First-principles data

We ran MACE-MPA-0 (machine-learned potential) on ZnSiO3 ilmenite (-0.75% uniaxial strain along [1-100]) and found that its volume is 9.3 Å³/atom. Experiment gives unstrained ZnSiO3 (C2/c) a volume of 11.05 Å³/atom (diffraction).
When Li3SbSe2Te2 (Cmm2) is calculated with MACE-MPA-0 (machine-learned potential), the lowest optical phonon at the zone centre (negative if imaginary) is 42.48 cm⁻¹.
We ran r2SCAN on CoCu8 (I4/mmm) and found that its formation energy is 0.05 eV/atom.
When HfMo3Se2Te6 (P3m1) is calculated with rVV10, the elastic constant C33 is 49.46 GPa, the elastic constant C44 is 11.41 GPa and the Poisson's ratio (Hill average) is 0.286.
We ran PBEsol on Ba2Nb2O7 (C2/m) and found that its bulk modulus is 54 GPa.
When HfTa2WO10 (P4mm) (+3.6% shear strain between [110] and [001]) is calculated with DD-RSH-CAM, the calculated smallest direct gap is 4.542 eV.
When Mg2Cd3S5 (R3m) (at 0.5 GPa) is calculated with r²SCAN+D4, the mean electronic relative permittivity is 4.707, the long-wavelength refractive index (mean over directions) is 2.170 and the birefringence (extraordinary less ordinary index) is -0.013.
When LiCuIn2Te3Se (Cm) is calculated with PBEsol (remark: doubtful: the gap is so narrow that the bands may be inverted), the mean electron effective mass is 0.06 m_e.
When Na2CuAg3Cl6 (C2) (-2.4% biaxial strain in the (100) plane) is calculated with PBEsol (remark: without LO-TO splitting), the highest zone-center phonon frequency is 246 cm-1.
When Sn3Ge3Si4 (R3m) is calculated with r2SCAN, the lattice constant a is 4.135 Å, the lattice constant c is 50.80 Å, the density is 4.545 g/cm³ and the mean distance to the nearest neighbour is 2.459 Å.
When NbCoGa2 (P4/mmm) is calculated with r²SCAN+rVV10, the volume is 13.8 Å³/atom.
When YHfZn4 (P4/mmm) (on the lattice of YHfCu4) is calculated with r2SCAN, the density of states within about 0.2 eV of the Fermi level is 0.745 states/eV per atom, the Drude plasma energy (mean over directions) is 4.141 eV, the Drude plasma energy (in the basal plane) is 3.667 eV, the Drude plasma energy (along c) is 4.953 eV, the resistivity times mean free path, ρλ (mean over directions) is 12.08 10⁻¹⁶ Ω m² and the resistivity times mean free path, ρλ (in the basal plane) is 14.51 10⁻¹⁶ Ω m².